Calculated properties

AgH₂OCl (Pmma, orthorhombic) by r2SCAN+D4 → strong optical absorption onset E_onset at 10 μm⁻¹ 4.423 eV, reflectance R at λ = 589 nm 9.403 %, RI at 589 nm 1.885, imaginary part of the refractive index at 589 nm 0.002, RI at 193 nm 1.978, imaginary part of the refractive index at 193 nm 0.570
ScPt₆Cd (P4/mmm, tetragonal), on the lattice of ScPt6Zn by DFT-r2SCAN → bulk modulus B0 264 GPa
BiMoN₃ (Ama2, orthorhombic) by DFT-r2SCAN → calculated density 7.367 g cm⁻³, nearest-neighbor distance averaged over all atoms 1.946 Å, unit-cell edge length a 3.781 Å, unit-cell parameter b 14.45 Å, lattice constant c 5.725 Å, average of the 6 shortest interatomic distances from the Bi site 2.498 Å
Ti₄N₃ (I4/mmm, tetragonal), at 2.5 GPa by GFN1-xTB (tight binding) → volume per atom 10.4 Å³ per atom
Fe₂In (P3̄m1, trigonal), on the lattice of Fe2Al by DFT-r2SCAN → polycrystalline P-wave velocity 6.388 km s⁻¹, polycrystalline transverse sound velocity 3.122 km s⁻¹, Debye temperature from elastic wave velocities 452.1 K
SbAlI₆ (C2/m, monoclinic) by r2SCAN+D3(BJ) → volume per atom 43.0 Å³ per atom [measured: volume 43.04 Å³/atom (diffraction)]
TiCu2Al (Fm-3m) by DFT (LDA) → bulk modulus B0 164 GPa
Rb₂K₂AgAuP₂ (Pm, monoclinic) by DFT-PBEsol → volume per atom 28.8 Å³ per atom